{"compound": "Ir-Pt compound IrPt", "space_group": "P4/nmm, No. 129", "system": "neutral Ir vacancy, 32-atom cell", "method": "GGA-PBEsol", "electronic DOS in a window of about ±0.4 eV centered on the Fermi energy [states/eV per atom]": 1.085}
{"compound": "YRh2As2", "space_group": "P4/nmm", "system": "(100) surface, 4.2 Å film", "method": "GGA-PBEsol", "surface energy γ [J/m²]": 1.20}
{"compound": "Co-Ag-Cu compound Co2Ag2Cu3", "space_group": "Cm, No. 8", "system": "Pb on the Ag site (next to 4 Ag, 5 Co and 3 Cu), 1 in 10", "method": "HSE", "remark": "doubtful: it includes the strain energy of another functional's geometry", "substitution energy E_sub [eV]": -0.05}
{"compound": "Zr3TaS8", "space_group": "R-3m", "system": "neutral C interstitial, 24-atom cell", "method": "r2SCAN+D3(BJ)", "electronic DOS in a window of about ±0.4 eV centered on the Fermi energy [states/eV per atom]": 0.258}
{"compound": "Ni5GeAs2", "system": "(001) film, about 11 Å thick (on the ordered crystal's own axes), with P for the outermost As", "method": "PBEsol+DMFT", "largest long-lived d-shell local moment in the paramagnetic state [μ_B]": 0.071, "largest unscreened (instantaneous) d-shell local moment [μ_B]": 1.004, "mass enhancement m*/m": 1.327}
{"compound": "hafnium tantalum carbide (HfTa3C4)", "space_group": "Cmmm, No. 65", "system": "neutral Ta-on-Hf antisite, 32-atom cell", "method": "optB88-vdW", "electronic DOS in a window of about ±0.4 eV centered on the Fermi energy [states/eV per atom]": 0.304}
{"compound": "Sr2YTaO6", "space_group": "P21/c", "system": "Ru substituting for Ta, 1 in 4", "experimental value": "undoped Sr2YTaO6 (P21/c): optical gap = 4.7 eV (at room temperature, from the onset of optical absorption)", "method": "PBE0", "calculated widest band gap in the vicinity of the Fermi level [eV]": 3.774, "calculated occupied-unoccupied gap [eV]": 3.774, "M_tot per cell [μ_B]": 3}
{"compound": "lanthanum bismuth sulfide (La3BiS2)", "space_group": "P-3m1, No. 164", "system": "(11-20)-oriented surface, 6.4 Å film", "method": "vdW-DF-C09", "calculated band gap [eV]": 0.00}
{"compound": "K3Na3Bi2", "space_group": "P3m1", "system": "Cs substituting for K (next to 4 Bi, 1 K and 6 Na), 1 in 12", "method": "r²SCAN", "substitution energy E_sub [eV]": 0.34}
{"compound": "strontium tin iodide (Sr2SnI6)", "space_group": "C2/m, No. 12", "system": "ultrathin sheet, 1 layer", "method": "LDA", "CBM effective mass [mₑ]": 0.51}
{"compound": "CdHgOSe", "space_group": "Pca21", "system": "(100) surface, 13.4 Å film", "method": "LDA", "electron affinity (EA) [eV]": 5.39}
{"compound": "sodium gallium iodide (Na4GaI5)", "space_group": "C2/m, No. 12", "system": "(1 0 0)-oriented surface, 13.1 Å film", "method": "r²SCAN", "electron affinity (EA) [eV]": 1.84}
{"compound": "NiWO4", "space_group": "P21/c", "system": "(010) surface, 9.3 Å film", "method": "GGA-PBEsol", "VBM depth below vacuum [eV]": 6.61}
{"compound": "orthorhombic La2CoO4", "space_group": "Cmce, No. 64", "experimental value": "ordered moment = 2.9 μB (for Co)", "method": "GGA-PBEsol", "electronic DOS in a window of about ±0.4 eV centered on the Fermi energy [states/eV per atom]": 0.332, "DOS spin polarization near EF [%]": -59.38, "highest spin magnetic moment among all atomic sites [μ_B]": 1.304}
{"compound": "W2MoGe2Si4", "space_group": "I4mm, No. 107", "system": "neutral Mo vacancy, 36-atom cell, from the pure elements", "method": "r2SCAN+SOC", "remark": "doubtful: it includes the strain energy of another functional's geometry", "formation enthalpy [eV]": 3.62}
{"compound": "Pt-Al compound Pt11Al5", "space_group": "P2/m, No. 10", "system": "neutral Pt vacancy (site 1 of 7), 32-atom cell", "method": "mBEEF", "electronic DOS in a window of about ±0.4 eV centered on the Fermi energy [states/eV per atom]": 0.349}